Formula & Symmetry & System & Functional & Remark & Result & experimental value \\
\hline
Mg$_3$HgCd$_8$Te$_{12}$ & #1 & - & r2SCAN with spin-orbit coupling & - & r2SCAN+SOC band gap 1.21 eV & - \\
Sc$_3$Ga$_4$ & #63 & without spin polarization & DFT (r2SCAN) & - & ρ$_{calc}$ 5.17 g/cm^3; E$_{coh}$ per atom 3.96 eV atom⁻¹; total density of states (TDOS) at E$_F$ 0.565 per eV per atom & - \\
TaCoNi$_2$ & #38 & - & DFT (r2SCAN) & - & ρ$_{calc}$ 12.49 g/cm^3; energy above the convex hull of competing phases 12 meV/atom; E$_{coh}$ per atom 5.75 eV atom⁻¹; total density of states (TDOS) at E$_F$ 0.24 per eV per atom & - \\
BiGa$_2$Se$_4$ & #126 & - & hybrid DFT (HSE06) & - & computed direct band gap 2.86 eV; computed band-gap energy (incl. SOC) 2.00 eV & - \\
spinel CdSc$_2$S$_4$ & - & - & r2SCAN+rVV10 & - & ρ$_{calc}$ 3.55 g/cm^3; energy above the convex hull of competing phases -22 meV/atom; E$_{coh}$ per atom 4.98 eV atom⁻¹ & - \\
(105) Co$_2$Ni$_3$ surface & #139 & - & DFT (r2SCAN) & - & work function 4.98 eV & - \\
ScZr & #187 & - & r2SCAN+rVV10 & - & crystal elongation from the Wulff construction 1.05; particle flatness (Wulff model) 1; largest {hkl} Wulff area fraction 43 %; average surface energy of the equilibrium crystal shape 1.65 J/m^2; formation energy of a 5 nm nanoparticle 0.331 eV atom⁻¹; degree of sphericity of the equilibrium crystal habit 0.97 & - \\
Hf3GeO8 & I-42m & - & r2SCAN, quasi-harmonic to first order & - & α$_V$/3 at 300 K (r2SCAN) 8.3 ppm/°C; linear thermal expansivity α averaged from 300 K to 1000 K using the r2SCAN meta-GGA 9.5 ppm/°C; thermodynamic Gruneisen parameter γ$_{th}$ at T = 300 K from the r2SCAN meta-GGA 1.96; α$_V$ B$_T$ (300 K, r²SCAN) 5.53 MPa/K & - \\
Sr$_8$Ca$_{15}$CrSb$_{16}$ & #8 & - & HSEsol & - & computed E$_{gap}$ 0.67 eV & - \\
Y2FeCrO6 & P21/c & (111) surface & r2SCAN+U & - & specific surface energy 1.50 J/m^2 & - \\
CrWO$_4$ & #12 & - & DFT (r2SCAN) & - & largest {hkl} Wulff area fraction 25 %; average surface energy of the equilibrium crystal shape 1.687 J/m^2; degree of sphericity of the equilibrium crystal habit 0.90 & - \\
Mg$_5$Nb$_4$O$_{15}$ & #165 & - & DFT (r2SCAN) & - & ρ$_{calc}$ 4.57 g/cm^3; energy above the convex hull of competing phases 210 meV/atom; E$_{coh}$ per atom 5.99 eV atom⁻¹ & - \\
(110) Sr$_2$ZnTeO$_6$ surface & #12 & - & DFT (r2SCAN) & - & semilocal EA 2.92 eV; semilocal ionisation potential IP = E$_{vac}$ − E$_V$ 5.47 eV & - \\
(110) HfOs surface & #221 & - & DFT (r2SCAN) & - & work function 4.55 eV & - \\
Nb2O2(Se2O5)(SeO3)2 & Pc & (110) surface & r2SCAN+rVV10 & may be polar & specific surface energy 0.61 J/m^2 & - \\
YPb$_2$ & #139 & - & DFT (r2SCAN) & - & volume 28.8 A^3/atom & YPb2 (Cmcm): volume = 27.77 Å³/atom (diffraction) \\
Tl2MgTe2 & Ibam & - & DFT (r2SCAN) & - & ρ$_{calc}$ 6.43 g/cm^3; energy above the convex hull of competing phases 38 meV/atom; E$_{coh}$ per atom 2.69 eV atom⁻¹ & - \\
(021) NaHf$_3$N$_4$ surface & #65 & - & the study of adsorption in HSE06+D4 (starting from r2SCAN's structures) & - & E$_{ads}$(H) from HSE06+D4 -0.31 eV; E$_{ads}$(S) from HSE06+D4 -1.34 eV; E$_{ads}$(H) − E$_{ads}$(S) (HSE06+D4) 1.03 eV & - \\
CsPrS$_2$ & #166 & - & hybrid DFT (HSE06) & 4f levels left out & computed direct band gap 3.42 eV & - \\
Ca$_2$Cu$_2$Sn$_3$ & #63 & - & r2SCAN+rVV10 & - & formation energy per atom -0.43 eV atom⁻¹ & - \\
(11$\bar{2}$0) Fe$_3$Al$_2$Ge surface & #164 & without spin polarization & r2SCAN+rVV10 & - & work function 4.79 eV & - \\
YAsO$_3$ & #160 & - & G0W0 with the Bethe-Salpeter equation (from r2SCAN) & estimated for the indirect exciton, with the direct one at 5.77 eV & computed optical bandgap at the G0W0/BSE level 5.58 eV & - \\
(10$\bar{1}$) TaV$_5$C$_3$ surface & #12 & - & DFT (r2SCAN) & - & work function 3.52 eV & - \\
KSn$_3$As$_3$ & #62 & - & r2SCAN+rVV10 & - & hydrogenic donor binding energy 17.2 meV; effective donor Bohr radius a$_D$ 26.2 angstrom; static permittivity ε$_s$ in the screened Coulomb potential of a point charge 15.7 & - \\